Formula  Space group  Case  Method  Remark  Result  lab value
rhombohedral Al1 Ga1 In5 N7  R3m  -  PBE  -  frequency of the lowest Γ-point optical mode (negative values denote imaginary frequencies) 42.80 cm⁻¹  -
CrTaS4  P-6m2  -  rev-vdW-DF2  doubtful: a missing or small moment may come from starting with too little spin, or none  density of electronic states g(E) within roughly 0.2 eV on either side of the Fermi level 0.432 states/eV per atom  -
tetragonal Al1 In1 N2  P-4m2  on the lattice of AlGaN2  PBE  -  directionally averaged hole effective mass (harmonic mean) 0.461 m_0  -
trigonal As1 In3 P2  P3m1  -  GFN1-xTB (tight binding)  -  average volume per atom 27.1 A^3/atom  -
hexagonal Cu2 La1  P6/mmm  -  PW91  -  average volume per atom 21.0 A^3/atom  volume 20.76 Å³/atom (diffraction)
Cd1 S1 Se1 Sn1  -  freestanding sheet, +0.8% biaxial strain in its plane  PBEsol  -  EA 3.75 eV  -
Ga3PAs2  P3m1  +3.38% shear strain between [1-100] and [0001]  GW (G0W0@PBE)  -  theoretical band gap 1.50 eV  -
monoclinic barium hexafluorotitanate (BaTiF6)  P2/m  -  HSE06  -  theoretical Eg^dir 2.904 eV  -
ReSSe  R3m  on the lattice of WSSe  LDA  -  density of electronic states g(E) within roughly 0.2 eV on either side of the Fermi level 0.917 states/eV per atom; avg. Fermi velocity vF 2.571 10⁵ m/s  -
Sc5Mn2Cd4  Pbam  -  PBE  -  average volume per atom 20.6 A^3/atom  -
Co5Pt3SiGe3  P3m1  -  MACE-MPA-0 (machine-learned potential)  -  average volume per atom 13.3 A^3/atom  -
tetragonal Ge1 O2 Sn1  P4mm  -  rev-vdW-DF2  -  lattice constant a 3.724 Å; lattice parameter c 4.619 Å; crystal density 5.790 g/cc; ⟨dNN⟩ 2.136 Å  -